## alpha-aluminum trifluoride
GW (G₀W₀@PBEsol) results
computed band gap: 12.66 eV
observed: band gap = 11.0 eV (approximate value)

## ordered CdSe0.5Te0.5 (P-4m2)
DD-r2SCANH results
computed band gap: 1.62 eV

## intermetallic TiCr5 (C2/m)
r2SCAN-L results
computed band gap: 0.00 eV

## zinc scandium oxide Zn2Sc6O (Fm-3m)
HSEsol results
computed band gap: 0.00 eV

## S3SeSi4Zr4 (I4mm)
DFT-HSE06 results
computed band gap: 0.00 eV

## AsCo2Ni2P (Imma)
HSE03 results
computed band gap: 0.00 eV

## aluminium nitride (AlN) (F-43m), +0.75% uniaxial deformation along [111]
SOGGA results
computed band gap: 3.05 eV
observed: unstrained AlN (zincblende, F-43m): band gap = 5.4 eV (indirect)

## ordered AgBr0.75I0.25 (Pm-3m)
SG4 results
computed band gap: 0.37 eV
observed: AgBr0.75I0.25 (alloy, Fm-3m): band gap = 2.45 eV (4.2 K, analysis of the indirect optical absorption edge)

## wurtzite-derived Mg2SbN3 (Cmc21)
AM05 results
computed band gap: 1.63 eV

## AlB2-type hafnium diboride (P6/mmm)
HSE12s results
computed band gap: 0.00 eV
observed: band gap = 0 eV (a metal, no gap)

## lead magnesium tin selenide Pb2MgSnSe4 (P2/m), +0.75% uniaxial deformation along [010]
r2SCAN+rVV10+SOC results
computed band gap: 0.25 eV

## intermetallic Ag2Ru5 (I4/mmm)
N12 results
computed band gap: 0.00 eV